Calculated properties

Ba2BiNbO6 [P4/mmm], at 10 GPa by r2SCAN meta-GGA → atomic volume 14.8 Å³ per atom
tetragonal Au5HCl4 [#139], at 1.5 GPa by B3LYP → calculated VBM–CBM gap 1.26 eV
orthorhombic lanthanum vanadite, ferromagnetic configuration by r2SCAN+rVV10 → magnetic moment 0.40 μ_B/atom
hexagonal LiBa3Ru2O9 [#194] by MACE-MPA-0 (machine-learned potential) (remark: not the ground state) → atomic volume 14.3 Å³ per atom; vs observed: volume 13.65 Å³/atom (293 K, diffraction)
cubic K2AgNiF6 [#225] by SevenNet-0 (machine-learned potential) (remark: without LO-TO splitting) → ω_max(Γ) 387 cm^-1
tetragonal Al3PAs2 [#119], uniaxial [100] strain of +1.5% by HSE06@PBE → calculated direct band gap 2.411 eV
orthorhombic MgCoO2 [#31], +2% (010) biaxial strain, out-of-plane dimension fixed by AM05 → maximum atom-resolved spin moment 2.498 Bohr magnetons
Mo3S4Se2, sheet, +0.5% biaxial strain in its plane by GFN1-xTB (tight binding) → calculated direct band gap 1.329 eV
cubic perovskite barium titanate by DFT (PBEsol) (remark: without LO-TO splitting) → ω_max(Γ) 466 cm^-1; vs observed: BaTiO3 (tetragonal perovskite, P4mm): highest zone-centre phonon 520 cm⁻¹ (powder, 300 K, Raman spectroscopy)
cubic VNiSi [#216] by DFT (PBEsol) → atomic volume 13.3 Å³ per atom
monoclinic Ni4SiPd3 [#6], in the Ni4SiGe3 lattice by DFT (PBEsol) → average nearest-neighbor distance ⟨d_NN⟩ 2.337 Å, average distance from the Pd site to the atoms in its nearest-neighbour shell 2.529 Å
CdHgAsBr [R3m] by PET-OMAD-S (machine-learned potential) → ΔE_f -0.21 eV per atom
monoclinic Nb4AsP3 [#5], uniaxially strained by -3% along [010], zero transverse strain by DFT (PBE) (remark: doubtful) → D(E) averaged from about 0.2 eV below to about 0.2 eV above E_F 0.114 states/eV per atom
rhombohedral Ru4CSi3 [#146] by MACE-MPA-0 (machine-learned potential) → second-order elastic constant C44 53.71 GPa, ν_VRH 0.297, polycrystalline P-wave velocity 5.610 km/s, v_t (polycrystal) 3.015 km/s, elastic-constant Debye temperature T_D 429.6 K
BaNiO3-type barium titanium sulfide, uniaxial [1-100] strain of -0.5% by DFT (PBE) → elastic strain energy 0.154 meV/atom, σ (uniaxial, tension positive) -0.326 GPa
Zr2AsN2 [I4/mmm], at 2 GPa by DFT-LDA → atomic volume 15.2 Å³ per atom
trigonal Ge2S2SeTe [#156] by PBE+D3(BJ) → atomic volume 21.8 Å³ per atom
SnGe2TeS2Se3, sheet, on the lattice of SnPt2TeS2Se3 by DFT (PBEsol) → D(E) averaged from about 0.2 eV below to about 0.2 eV above E_F 0.209 states/eV per atom
Ru4RhCo3 [Pmm2] by SevenNet-l3i5 (machine-learned potential) → atomic volume 12.9 Å³ per atom
cubic AuCd [#221], in the AuZn lattice by r2SCAN meta-GGA → second-order elastic constant C44 116.6 GPa, ν_VRH 0.438; vs observed: unstrained AuCd (bcc, Pm-3m): C44 43.9 GPa (single crystal, ordered)
orthorhombic Ti3WGe8 [#38] by DFT-LDA → D(E) averaged from about 0.4 eV below to about 0.4 eV above E_F 0.567 states/eV per atom
orthorhombic sodium ferrate (Na2FeO4) [#63], -1.6% equibiaxial strain in (001) by PET-OMat-S (machine-learned potential) → atomic volume 13.9 Å³ per atom
2H-tungsten diselenide by GFN1-xTB (tight binding) → atomic volume 18.8 Å³ per atom; vs observed: volume 20.15 Å³/atom (diffraction)
tetragonal TeMoO6 [#99] by DFT (PBE) (remark: without LO-TO splitting) → ω_max(Γ) 923 cm^-1
A15 Nb3Pt [Pm-3n], at 2 GPa by WC → calculated VBM–CBM gap 0.00 eV; vs observed: Nb3Pt (A15, Pm-3n) at ambient pressure: band gap 0 eV (a metal, no gap)
cubic rubidium cadmium fluoride (RbCdF3) [#221] by DFT (PBE) (remark: doubtful) → hole effective mass (harmonic mean over directions) 0.887 m₀
cubic strontium chloride by r2SCAN meta-GGA → energy difference ΔE with respect to the Pnnm phase -48.92 meV/atom
Sr2NF [R-3m] by PET-MAD-S 1.6 (machine-learned potential) → G_VRH 41.44 GPa, VRH-averaged elastic modulus E 100.2 GPa, second-order elastic constant C11 121.6 GPa, second-order elastic constant C12 32.41 GPa, second-order elastic constant C13 25.45 GPa, second-order elastic constant C33 107.4 GPa
monoclinic In2AlBN4 [#8], in the Ga2AlBN4 lattice by r2SCAN meta-GGA → hole effective mass (harmonic mean over directions) 1.139 m₀
Ni4TiAl3 [Im-3m] by DFT (PBEsol) → D(E) averaged from about 0.2 eV below to about 0.2 eV above E_F 0.605 states/eV per atom, G_VRH 78.39 GPa, VRH-averaged elastic modulus E 204.6 GPa, second-order elastic constant C11 233.0 GPa, second-order elastic constant C12 145.6 GPa, second-order elastic constant C44 115.8 GPa
rhombohedral In3Ge2 [#166] by rVV10 → ΔE_f 0.17 eV per atom
monoclinic HfZrSn2O8 [#3] by r2SCAN meta-GGA → mean Sn-site bond distance (CN = 6) 2.081 Å